Calculated properties

According to WC, BeCl2 (space group P-3m1) (+1.6% uniaxial strain along [1-100], other dimensions held) has a calculated smallest direct gap of 6.153 eV.
Measurements on NaFeF3 (Pnma) find an ordered moment of 4.25 μB (for Fe, at 2 K, by neutron diffraction, on a powder). According to PBE, NaFeF3 (space group Cmcm) (+1% biaxial strain in the (010) plane) has a largest atomic spin magnetic moment of 3.564 μ_B.
According to HSE06, VReS3Se (space group P3m1) (on the lattice of SnReS3Se) has a largest atomic spin magnetic moment of 1.373 μ_B.
According to PBE, Na2TiMoO6 (space group Pmm2) (remark: doubtful) has a hole eff. mass (directional harmonic avg.) of 1.729 m_0.
According to rev-vdW-DF2, a freestanding sheet of GeSb2Se4 (remark: doubtful) has an ionization potential (IP) of 5.04 eV.
At the PBE level, TaTi (space group Cmmm) (+1.5% [100] uniaxial strain) shows a density of states within about 0.2 eV of the Fermi energy of 1.736 states/eV per atom and a mean Fermi speed of 3.606 10⁵ m/s.
At the PBE level, Cr2O6RbY (space group P4/mmm) (ferromagnetic configuration) shows an atomic volume of 11.3 Å³/atom.
At the PBE level, CsK3Cl4 (space group R-3m) (-1.6% uniaxial strain along [11-20]) shows a conduction-band effective mass of 0.45 m_0.
According to PBEsol, fluorite CdF2 (space group Fm-3m) (-3% uniaxial strain along [110]) has a strain energy of 2.924 meV atom⁻¹ and a uniaxial stress σ (positive in tension) of -2.232 GPa.
At the r²SCAN level, Pb3S8Si (space group R-3m) (remark: doubtful: so small a gap may close between the k-points) shows a calculated band gap E_g of 0.08 eV.
At the LDA level, BInP2 (space group P-4m2) shows a Voigt–Reuss–Hill shear modulus of 58.54 GPa, a polycrystalline Young's modulus (Hill) of 148.2 GPa, an elastic constant C11 of 184.7 GPa, an elastic constant C12 of 41.55 GPa, an elastic constant C13 of 74.46 GPa and an elastic constant C33 of 208.2 GPa.
At the PBE level, ordered Hf0.5Zr0.5N (space group P4/mmm) (under uniaxial strain of -1.5% in the [110] direction, other dimensions fixed) shows a density of states within about 0.2 eV of the Fermi energy of 0.315 states/eV per atom, a mean Fermi speed of 9.886 10⁵ m/s, a strain energy of 5.146 meV atom⁻¹ and a uniaxial stress σ (positive in tension) of -9.040 GPa.